DFT results

formula  symmetry  system  expt.  theory  remark  computed band gap Eg [eV]
cubic Cs2TlAgBr6  Fm-3m  -  band gap 0.95 eV (double perovskite, direct, parity-forbidden transition)  vdW-DF2  -  0.00
livingstonite (HgSb4S8)  -  lattice parameters and atomic positions from r2SCAN+rVV10  band gap 1.68 eV (powder, diffuse reflectance absorption edge)  PBE0  -  2.36
baghdadite (Ca3ZrSi2O9)  -  -  -  B3LYP  -  6.60
orthorhombic silicon diselenide  -  lattice parameters and atomic positions from r2SCAN+rVV10  SiSe2 (phase not stated): band gap 2.4 eV  r²SCAN0  -  3.54
orthorhombic ZrGeTe4  Cmc2_1  -  optical gap 0.5 eV (roughly, an indirect gap, at room temperature, from a Tauc plot, on bulk flakes)  PBE0  -  1.54
rock-salt RbF  Fm-3m  on the r2SCAN structure  band gap 10.3 eV (NaCl structure)  G₀W₀@r²SCAN, plus r²SCAN's shift by spin-orbit coupling  -  9.86
monoclinic Cs2ZnGe3S8  P2_1/c  lattice parameters and atomic positions from r2SCAN+rVV10  Cs2ZnGe3S8 (phase not stated): band gap 3.32 eV  B3LYP  it relaxed far from the starting structure  3.50
tetragonal Sr3Cu2Sc2O5S2  I4/mmm  structure relaxed at the r²SCAN level  optical gap 3.1 eV (at an unstated temperature)  PBE0  -  3.80
orthorhombic aluminum oxychloride  Pmmn  -  -  revTPSS  it relaxed far from the starting structure  6.04
pyrite FeS2  Pa-3  -  -  OFR2  -  0.53
rhombohedral CsGeBr3  R3m  -  -  PBE+D3  -  0.88
monoclinic Bi2Hg3S2Cl8  C2/m  lattice parameters and atomic positions from r2SCAN+rVV10  band gap 3.26 eV (optical measurement)  LAK  -  3.62
monoclinic K2CuGa3Se6  C2/c  -  -  revPBE  -  1.02
monoclinic lithium trihydrogen selenite  Pc  structure relaxed at the r²SCAN level  optical gap 4.9 eV (single crystal, 293 K, optical absorption edge)  DD-r²SCANH with spin-orbit coupling  -  7.60
cubic Cs2KMnF6  Fm-3m  -  -  r²SCANh  -  2.66
cubic europium iron garnet  Ia-3d  -  -  HSE06+D3  -  2.86
monoclinic K3Ta2AsS11  Cc  -  optical gap 2.21 eV (powder, electronic absorption spectroscopy)  BEEF-vdW  -  1.96
Mn2Mo3O8  P63mc  -  -  HSE06+D3  D3 may have made this false  2.55
monoclinic Ba3Ta2Se9  P2_1/c  lattice parameters and atomic positions from r2SCAN+rVV10  band gap 1.6 eV (monoclinic Ba3TM2Se9 type, powder, 298 K, UV-vis diffuse reflectance)  HSE06 with spin-orbit coupling  -  1.89
orthorhombic Sr2Co2O5  Ima2  -  -  rev-vdW-DF2  -  0.00
cubic beryllium telluride  F-43m  -  band gap 2.8 eV (zinc blende, 300 K, indirect, optical reflection)  r²SCANh  -  2.83
zinc blende indium phosphide  -  lattice parameters and atomic positions from r2SCAN+rVV10  band gap 1.29 eV (zincblende, 300 K)  r²SCAN with spin-orbit coupling  -  1.06
pyrite-type manganese ditelluride  -  -  -  r²SCANh  -  0.73
tetragonal manganese germanium diarsenide  I-42d  structure relaxed at the r²SCAN level  -  LC-ωPBE  -  5.96